Simulation summary

According to GGA-PBEsol, B2 RuAl (-3% uniaxial strain along [111]) has a ρ(300 K) of 6.5 micro-ohm cm. When unstrained RuAl (Pm-3m) is measured, the resistivity is 14.3 μΩ cm (polycrystal, 300 K, van der Pauw). According to GGA-PBEsol, Zn3Al (Cmmm) has a ρ(300 K) of 4.7 micro-ohm cm. At the r2SCAN meta-GGA level, RuAl<sub>3</sub> intermetallic (Pm-3n, No. 223) shows a ρ(300 K) of 16.1 micro-ohm cm. At the r2SCAN meta-GGA level, Nb<sub>2</sub>TiAu<sub>2</sub> intermetallic (I4/mmm, No. 139) (on the lattice of Nb2VAu2) shows a ρ(300 K) of 37.9 micro-ohm cm. At the GGA-PBEsol level, hafnium gallium silicide (Hf<sub>2</sub>GaSi<sub>3</sub>) (R-3m, No. 166) shows a ρ(300 K) of 45.4 micro-ohm cm. At the GGA-PBEsol level, yuanjiangite (AuSn) (+0.5% uniaxial strain along [11-20]) (remark: doubtful: the k-mesh, or the interpolation on it, may be too coarse) shows a ρ(300 K) of 10.8 micro-ohm cm. Measurements on unstrained AuSn (P63/mmc) find a resistivity of 8 μΩ cm (298 K). According to GGA-PBEsol, V<sub>2</sub>W<sub>2</sub>CN<sub>3</sub> (Pmm2, No. 25) has a ρ(300 K) of 29.6 micro-ohm cm. At the r2SCAN meta-GGA level, Y<sub>3</sub>RuNi<sub>2</sub> intermetallic (P4/mmm, No. 123) (on the lattice of Y3RuAu2) shows a ρ(300 K) of 16.4 micro-ohm cm. According to GGA-PBEsol, Y<sub>2</sub>SbTe (R-3m, No. 166) has a ρ(300 K) of 20.9 micro-ohm cm. According to r2SCAN meta-GGA, Sc3ZrN4 (Cmmm) (on the lattice of Sc3TiN4) has a ρ(300 K) of 8.5 micro-ohm cm. At the r2SCAN meta-GGA level, AgIn2 (P4/mmm) shows a ρ(300 K) of 10.8 micro-ohm cm. At the r2SCAN meta-GGA level, TiCd<sub>2</sub>Sn intermetallic (P4/mmm, No. 123) shows a ρ(300 K) of 15.1 micro-ohm cm. At the GGA-PBEsol level, RuLiZn2 (Fm-3m) shows a ρ(300 K) of 9.8 micro-ohm cm. At the GGA-PBEsol level, Hf<sub>2</sub>CS (R3m, No. 160) (remark: doubtful) shows a ρ(300 K) of 32.1 micro-ohm cm. At the r2SCAN meta-GGA level, Sc<sub>3</sub>PtNi<sub>2</sub> intermetallic (P4/mmm, No. 123) shows a ρ(300 K) of 10.6 micro-ohm cm. At the r2SCAN meta-GGA level, LaMgPd2Zn (I-4m2) (on the lattice of SrMgPd2Zn) shows a ρ(300 K) of 19.1 micro-ohm cm. At the r2SCAN meta-GGA level, AlVW intermetallic (P3m1, No. 156) shows a ρ(300 K) of 13.9 micro-ohm cm. At the GGA-PBEsol level, zirconium tungsten nitride (ZrWN) (P31m, No. 157) (on the lattice of TiWN) shows a ρ(300 K) of 21.0 micro-ohm cm. At the r2SCAN meta-GGA level, ZrInGa2 (I-4m2) shows a ρ(300 K) of 12.1 micro-ohm cm. According to r2SCAN meta-GGA, HfIrCu<sub>4</sub> intermetallic (F-43m, No. 216) has a ρ(300 K) of 36.0 micro-ohm cm. According to r2SCAN meta-GGA, lanthanum palladium copper germanide (La<sub>2</sub>PdCuGe<sub>2</sub>) (P-6m2, No. 187) has a ρ(300 K) of 48.0 micro-ohm cm. According to r2SCAN meta-GGA, Ti2InSi (P4/mmm) has a ρ(300 K) of 31.1 micro-ohm cm. According to GGA-PBEsol, strontium palladium phosphide (SrPd<sub>2</sub>P<sub>2</sub>) (I4/mmm, No. 139) has a ρ(300 K) of 19.5 micro-ohm cm. According to r2SCAN meta-GGA, LaNi<sub>3</sub>Zn<sub>2</sub> intermetallic (Cmmm, No. 65) has a ρ(300 K) of 24.3 micro-ohm cm.